Computed values

## tetragonal Ca₂MgAg₄Al₃ (P4̄m2)
r²SCAN results
mean density of states in a window of roughly ±0.2 eV centred on EF: 0.442 states/eV per atom

## hexagonal Fe₆In₂SnSb (P6̄m2)
r²SCAN results
mean density of states in a window of roughly ±0.2 eV centred on EF: 0.627 states/eV per atom
near-EF spin polarization: -59.60 %
maximum site-projected spin moment: 2.919 Bohr magnetons

## tetragonal LaY₂Co₂B₂C₃ (I4/mmm)
GGA-PBEsol results
mean density of states in a window of roughly ±0.2 eV centred on EF: 0.706 states/eV per atom
near-EF spin polarization: -38.13 %
maximum site-projected spin moment: 0.465 Bohr magnetons

## Y₂C electride, under biaxial strain of +1.5% in the (101̄0) plane, other dimensions fixed
WC results
mean density of states in a window of roughly ±0.2 eV centred on EF: 0.943 states/eV per atom
mean Fermi velocity ⟨vF⟩: 2.153 10⁵ m/s

## rhombohedral Sr₂Cu₂Al (R3̄m), under biaxial strain of +2.4% in the (0001) plane, other dimensions fixed
optB88-vdW results
mean density of states in a window of roughly ±0.2 eV centred on EF: 0.677 states/eV per atom

## tetragonal Mo₃Pt₅ (P4/mmm)
r²SCAN results
mean density of states in a window of roughly ±0.2 eV centred on EF: 0.699 states/eV per atom
Hill shear modulus: 127.1 GPa
Hill-averaged Young's modulus: 330.8 GPa
elastic modulus C11: 529.1 GPa
elastic modulus C12: 104.0 GPa
elastic modulus C13: 195.2 GPa

## inverse Heusler Mn₂CoSi (F4̄3m)
GGA-PBEsol results
mean density of states in a window of roughly ±0.2 eV centred on EF: 0.768 states/eV per atom
mean Fermi velocity ⟨vF⟩: 1.391 10⁵ m/s
near-EF spin polarization: 97.53 %
Hill shear modulus: 107.6 GPa
Hill-averaged Young's modulus: 281.8 GPa
elastic modulus C11: 320.3 GPa

## FeZr2Ga2 (P4/mbm), on the lattice of FeTi2Ga2
MS-PBEl results
mean density of states in a window of roughly ±0.2 eV centred on EF: 0.435 states/eV per atom
near-EF spin polarization: -4.85 %
maximum site-projected spin moment: 1.595 Bohr magnetons

## D019 MoCo3 (P63/mmc), -1% uniaxial strain along [1-100]
GGA-PBEsol results
mean density of states in a window of roughly ±0.2 eV centred on EF: 0.840 states/eV per atom
near-EF spin polarization: 1.01 %
maximum site-projected spin moment: 0.315 Bohr magnetons
strain energy per atom: 1.464 meV per atom
longitudinal stress in uniaxial tension (+) or compression (−): -4.155 GPa

## rhombohedral ScIr₂Ga₄ (R3̄m)
optB88-vdW results
mean density of states in a window of roughly ±0.2 eV centred on EF: 0.493 states/eV per atom

## NiAs-type IrSn, under biaxial strain of -1.5% in the (112̄0) plane
BEEF-vdW results
mean density of states in a window of roughly ±0.2 eV centred on EF: 0.428 states/eV per atom
mean Fermi velocity ⟨vF⟩: 7.180 10⁵ m/s
strain energy per atom: 5.923 meV per atom
direction-averaged in-plane stress σip (positive for tension): -3.010 GPa

## orthorhombic Zr₂IrSi₂ (Immm)
TPSS results
remark: doubtful: the average over energy may be far from the value at the Fermi level itself, and can even change the other way
mean density of states in a window of roughly ±0.2 eV centred on EF: 0.547 states/eV per atom

## tetragonal Zr₃MoC₄ (I4/mmm)
HSE results
mean density of states in a window of roughly ±0.2 eV centred on EF: 0.284 states/eV per atom

## BaAu3Ga (I4mm)
GGA-PBEsol results
mean density of states in a window of roughly ±0.2 eV centred on EF: 0.459 states/eV per atom

## hexagonal YCo₅ (P6/mmm), -1% axial strain in the [112̄0] direction
GGA-PBEsol results
mean density of states in a window of roughly ±0.2 eV centred on EF: 1.562 states/eV per atom
near-EF spin polarization: -76.64 %
maximum site-projected spin moment: 1.462 Bohr magnetons
strain energy per atom: 0.577 meV per atom
longitudinal stress in uniaxial tension (+) or compression (−): -1.539 GPa
observed: unstrained YCo5 (P6/mmm): ordered moment = 1.77 μB (for Co, polarized neutron diffraction)

## monoclinic RuPd₂NiSi₄ (Pm), +0.5% axial strain in the [010] direction
HSE results
mean density of states in a window of roughly ±0.2 eV centred on EF: 0.145 states/eV per atom

## bcc Pd
HSE results
mean density of states in a window of roughly ±0.2 eV centred on EF: 0.904 states/eV per atom
mean Fermi velocity ⟨vF⟩: 7.010 10⁵ m/s

## tetragonal MnCu₄ZnAlGa (P4/mmm)
TM results
mean density of states in a window of roughly ±0.2 eV centred on EF: 0.340 states/eV per atom
near-EF spin polarization: -11.67 %
maximum site-projected spin moment: 3.305 Bohr magnetons

## rhombohedral GeSiC₂ (R3m), 3 GPa
rev-vdW-DF2 results
mean density of states in a window of roughly ±0.2 eV centred on EF: 0.171 states/eV per atom

## cubic PdSi (Pm3̄m)
r²SCAN results
mean density of states in a window of roughly ±0.2 eV centred on EF: 0.312 states/eV per atom
mean Fermi velocity ⟨vF⟩: 9.918 10⁵ m/s
energy difference ΔE with respect to the Pnma phase: 332.6 meV per atom

## hexagonal TiPdGe (P6̄2m), -1% axial strain in the [11̄00] direction
LDA results
mean density of states in a window of roughly ±0.2 eV centred on EF: 0.574 states/eV per atom

## tetragonal Ni₂GeSi (P4/nmm), under biaxial strain of -1.5% in the (001) plane
LDA results
remark: doubtful
mean density of states in a window of roughly ±0.2 eV centred on EF: 0.293 states/eV per atom

## tetragonal Fe₄PdMn₄ (I4/mmm)
mBEEF results
mean density of states in a window of roughly ±0.2 eV centred on EF: 0.627 states/eV per atom
near-EF spin polarization: -49.33 %
maximum site-projected spin moment: 3.790 Bohr magnetons

## DyCoAl2 (Cmcm)
GGA-PBEsol results
mean density of states in a window of roughly ±0.2 eV centred on EF: 2.224 states/eV per atom
near-EF spin polarization: -73.49 %
maximum site-projected spin moment: 4.730 Bohr magnetons

## AgSnSb (P3m1)
vdW-DF2 results
mean density of states in a window of roughly ±0.2 eV centred on EF: 0.537 states/eV per atom
mean Fermi velocity ⟨vF⟩: 6.916 10⁵ m/s

## tetragonal BaIn₆Pb₂ (P4/mmm)
optPBE-vdW results
mean density of states in a window of roughly ±0.2 eV centred on EF: 0.441 states/eV per atom

## orthorhombic Sc₂ZrNiCu₂Al₃ (Amm2), under biaxial strain of +1.5% in the (100) plane
r²SCAN results
mean density of states in a window of roughly ±0.2 eV centred on EF: 0.472 states/eV per atom
direction-averaged in-plane stress σip (positive for tension): 1.043 GPa

## Fe4IrCoGe2 (P-4m2)
r²SCAN results
mean density of states in a window of roughly ±0.2 eV centred on EF: 0.591 states/eV per atom
near-EF spin polarization: -30.72 %
maximum site-projected spin moment: 2.936 Bohr magnetons

## trigonal Cu₂TiN₂ (P3̄m1)
GAM results
mean density of states in a window of roughly ±0.2 eV centred on EF: 0.202 states/eV per atom
Hill shear modulus: 54.01 GPa
Hill-averaged Young's modulus: 143.2 GPa
elastic modulus C11: 292.1 GPa
elastic modulus C12: 87.31 GPa
elastic modulus C13: 84.77 GPa

## hexagonal MgAu₂Ga (P6₃/mmc)
MN12-L results
mean density of states in a window of roughly ±0.2 eV centred on EF: 0.221 states/eV per atom

## rhombohedral Ba₂Pt (R3̄m)
r²SCAN results
mean density of states in a window of roughly ±0.2 eV centred on EF: 0.520 states/eV per atom
mean Fermi velocity ⟨vF⟩: 4.602 10⁵ m/s

## Pt5Sn2 (P4/mmm)
optB86b-vdW results
mean density of states in a window of roughly ±0.2 eV centred on EF: 0.209 states/eV per atom